First-principles data

PBE+D3(BJ) run on PtTe (space group R-3m), +1% biaxial strain in the (0001) plane finished: average volume per atom = 22.5 Å³/atom [measured: unstrained PtTe (R-3m): volume = 22.65 Å³/atom (diffraction)]
MACE-MPA-0 (machine-learned potential) run on MgZnSiO4 (space group I212121), +1% uniaxial strain along [010] finished: average volume per atom = 11.8 Å³/atom
PBE+D3 run on tetragonal BaO2SSn (space group No. 123), P = 2 GPa finished: average volume per atom = 18.2 Å³/atom
GGA-PBE run on rhombohedral ordered Ge1.5Si1.5N4 (space group No. 166), +1.5% equibiaxial strain in (0001) finished: average volume per atom = 9.6 Å³/atom
GGA-PBEsol run on orthorhombic Br2Cl4K2Os (space group No. 44) finished: average volume per atom = 26.8 Å³/atom
r²SCAN run on simple cubic Bi (space group Pm-3m) finished: average volume per atom = 34.5 Å³/atom [measured: Bi (R-3m): volume = 35.38 Å³/atom (diffraction)]
RPBE run on trigonal In2O3 (space group No. 164) finished: average volume per atom = 14.0 Å³/atom [measured: In2O3 (R-3c): volume = 12.61 Å³/atom (diffraction)]
GGA-PBE run on orthorhombic CaO5PbSTi2 (space group No. 38), P = 5 GPa finished: average volume per atom = 14.3 Å³/atom
r²SCAN run on LuYIn2O6 (space group P3m1), at 9 GPa finished: average volume per atom = 12.1 Å³/atom
GGA-PBEsol run on Pt4Mn3Al (space group Im-3m) (remark: not the ground state) finished: average volume per atom = 14.5 Å³/atom
Stillinger-Weber (force field) run on rhombohedral ordered ZnS0.5Se0.5 (space group No. 160), -0.8% uniaxial strain parallel to [0001] finished: average volume per atom = 21.4 Å³/atom
GGA-PBEsol run on monoclinic CoIn2Li3O6 (space group No. 12) finished: average volume per atom = 10.0 Å³/atom
SevenNet-0+D3(BJ) (machine-learned potential) run on Li2ZrWO6 (space group R3), -1.5% biaxial strain in the (0001) plane finished: average volume per atom = 10.8 Å³/atom
DFT-LDA run on NaIn (space group Fd-3m) finished: average volume per atom = 22.8 Å³/atom [measured: volume = 24.63 Å³/atom (diffraction)]
r²SCAN run on cubic ordered Al0.25Ga0.75P (space group No. 215) finished: average volume per atom = 20.3 Å³/atom
WC run on wurtzite CdSe (space group P63mc) finished: average volume per atom = 28.4 Å³/atom [measured: volume = 28.05 Å³/atom (diffraction)]
DFT-LDA run on tetragonal AlO6Pb2Ta (space group No. 123) finished: average volume per atom = 11.9 Å³/atom
rev-vdW-DF2 run on trigonal ordered WS0.25Se1.75 (space group No. 156), +2.4% equibiaxial strain in (0001) finished: average volume per atom = 21.0 Å³/atom
GGA-PBE run on tetragonal Al2Os (space group No. 139), -0.8% equibiaxial strain in (001) finished: average volume per atom = 13.9 Å³/atom
revPBE run on tetragonal HfO4Ta (space group No. 115) finished: average volume per atom = 11.2 Å³/atom
GGA-PBEsol run on tetragonal ordered Ge0.2Si0.8C (space group No. 82), -3% uniaxial strain parallel to [110] finished: average volume per atom = 10.5 Å³/atom
GGA-PBEsol run on K2WO4 (space group C2/m), at 6 GPa finished: average volume per atom = 15.6 Å³/atom [measured: K2WO4 (C2/m) at ambient pressure: volume = 18.36 Å³/atom (diffraction)]
GGA-PBEsol run on Li2TaNbO6 (space group C2), -1% biaxial strain in the (100) plane finished: average volume per atom = 11.7 Å³/atom
DFT-LDA run on 2H-BaMnO3 (space group No. 194) finished: average volume per atom = 12.5 Å³/atom [measured: volume = 13.54 Å³/atom (diffraction)]
GGA-PBEsol run on AuInO2 (space group P63/mmc) finished: average volume per atom = 14.7 Å³/atom
rigid-ion Morse (force field) run on tetragonal ordered Zn2Ge0.5Si0.5O4 (space group No. 82), +1.5% uniaxial strain parallel to [100] finished: average volume per atom = 11.7 Å³/atom
PET-OMAD-S (machine-learned potential) run on tetragonal MoTa3 (space group No. 123), -2.25% equibiaxial strain in (001) finished: average volume per atom = 16.7 Å³/atom
GGA-PBEsol run on monoclinic AlAs2B (space group No. 8), +1.5% equibiaxial strain in (001) finished: average volume per atom = 19.2 Å³/atom
PET-OMat-S+D3(BJ) (machine-learned potential) run on InGaSeS (space group P3m1), at 4 GPa finished: average volume per atom = 23.1 Å³/atom
r2SCAN+D3(BJ) run on monoclinic Cl2NbS2 (space group No. 12), -1.6% uniaxial strain parallel to [100] finished: average volume per atom = 21.3 Å³/atom [measured: unstrained Cl2NbS2 (C2/m): volume = 21.90 Å³/atom (diffraction)]
GGA-PBEsol run on cubic BrCu (space group No. 205) finished: average volume per atom = 19.4 Å³/atom [measured: BrCu (F-43m): volume = 23.03 Å³/atom (diffraction)]
PBE+U run on Pb2FeSi2O7 (space group P-421m) finished: average volume per atom = 15.2 Å³/atom